First-principles data

compound, symmetry, theory, result, experiment
FrBiSe2, No. 166, r2SCAN+rVV10 shifted to the HSE06 gap, refractive index at 589 nm (across c) 3.72; refractive index at 589 nm (along c) 3.21, -
KCmTe4, P4/nbm, r2SCAN+rVV10 shifted to the HSE06 gap, refractive index at 589 nm (across c) 4.37; refractive index at 589 nm (along c) 2.55, -
Tl2Y2UTe6, No. 12, r2SCAN+rVV10 shifted to the HSE06 gap, refractive index at 589 nm (nearly perpendicular to the ab plane) 3.08; refractive index at 589 nm (nearly perpendicular to the ac plane) 3.36; refractive index at 589 nm (at 5° from a) 3.42, -
Fr2AmBr4, I4/mmm, r2SCAN+rVV10 shifted to the HSE06 gap, refractive index at 589 nm (across c) 2.02; refractive index at 589 nm (along c) 1.81, -
K2LiBi, No. 63, r2SCAN+rVV10 shifted to the HSE06 gap, refractive index at 589 nm (along a) 3.48; refractive index at 589 nm (along b) 3.78; refractive index at 589 nm (along c) 3.79, -
Sr2La6Cu3TiO16, Cmmm, r2SCAN shifted to the HSE06 gap, refractive index at 589 nm (along a) 2.24; refractive index at 589 nm (along b) 2.05; refractive index at 589 nm (along c) 2.22, -
Bi2(SeO3)2(SeO4), No. 15, r2SCAN shifted to the HSE06 gap, refractive index at 589 nm (along a) 1.98; refractive index at 589 nm (along b) 2.04; refractive index at 589 nm (perpendicular to the ab plane) 2.11, -
K2NaOCl, Amm2, r2SCAN+rVV10 shifted to the HSE06 gap, refractive index at 589 nm (along a) 1.64; refractive index at 589 nm (along b) 1.65; refractive index at 589 nm (along c) 1.65, -
CsTlSe4, No. 8, r2SCAN shifted to the HSE06 gap + spin-orbit coupling, refractive index at 589 nm (along b) 1.66; refractive index at 589 nm (perpendicular to the ab plane) 3.01; refractive index at 589 nm (along a) 4.41, -
CsRbPbCl4, No. 107, r2SCAN+rVV10 shifted to the HSE06 gap, refractive index at 589 nm (across c) 1.86; refractive index at 589 nm (along c) 1.79, -
BaSrPb2Br8, No. 47, r2SCAN+rVV10 shifted to the HSE06 gap, refractive index at 589 nm (along a) 2.13; refractive index at 589 nm (along b) 2.12; refractive index at 589 nm (along c) 2.13, -
SrCdOS, No. 186, r2SCAN shifted to the HSE06 gap, refractive index at 589 nm (across c) 2.20; refractive index at 589 nm (along c) 2.13, -
RhSnS, No. 14, r2SCAN shifted to the HSE06 gap, refractive index at 589 nm (at 49° from c) 3.67; refractive index at 589 nm (at 27° from a) 4.80; refractive index at 589 nm (along b) 4.93, -
Cd4SeS3, R3m, r2SCAN+rVV10 shifted to the HSE06 gap, refractive index at 589 nm (across c) 2.54; refractive index at 589 nm (along c) 2.62, "CdSe0.25S0.75 (alloy, P63mc): refractive index 2.32 (film, transmission)"
Ti2FePtSb2, No. 122, r2SCAN shifted to the HSE06 gap, refractive index at 589 nm (across c) 6.25; refractive index at 589 nm (along c) 5.87, -
C4H6B12Cs2I12N2, No. 12, r2SCAN+rVV10 shifted to the HSE06 gap, refractive index at 589 nm (at 57° from a) 1.98; refractive index at 589 nm (along b) 1.98; refractive index at 589 nm (at 25° from c) 2.01, -
Ra2PbSe3, No. 71, r2SCAN+rVV10 shifted to the HSE06 gap, refractive index at 589 nm (along a) 2.84; refractive index at 589 nm (along b) 3.18; refractive index at 589 nm (along c) 2.74, -
NaSrVF6, P312, r2SCAN+U shifted to the HSE06 gap, refractive index at 589 nm (across c) 1.44; refractive index at 589 nm (along c) 1.43, -
CeAgCl6, C2/m, r2SCAN+rVV10 shifted to the HSE06 gap, refractive index at 589 nm (at 26° from a) 2.00; refractive index at 589 nm (along b) 2.35; refractive index at 589 nm (at 37° from c) 2.36, -
SrAg2TiF8, No. 10, r2SCAN shifted to the HSE06 gap, refractive index at 589 nm (at 29° from a) 1.64; refractive index at 589 nm (along b) 1.66; refractive index at 589 nm (at 34° from c) 1.71, -
SrCuInS3, No. 11, r2SCAN shifted to the HSE06 gap, refractive index at 589 nm (at 36° from a) 2.57; refractive index at 589 nm (along b) 2.61; refractive index at 589 nm (at 50° from c) 2.92, -
Y2BiFeO7, No. 74, r2SCAN+U shifted to the HSE06 gap, refractive index at 589 nm (along a) 2.51; refractive index at 589 nm (along b) 2.29; refractive index at 589 nm (along c) 2.36, -
BaCuScTe2Se, Cmcm, r2SCAN+rVV10 shifted to the HSE06 gap, refractive index at 589 nm (along a) 3.38; refractive index at 589 nm (along b) 3.31; refractive index at 589 nm (along c) 3.46, -
C4H6CoN14, No. 2, r2SCAN+rVV10 shifted to the HSE06 gap, refractive index at 589 nm (at 32° from b) 1.66; refractive index at 589 nm (at 31° from a) 1.85; refractive index at 589 nm (at 27° from c) 2.01, -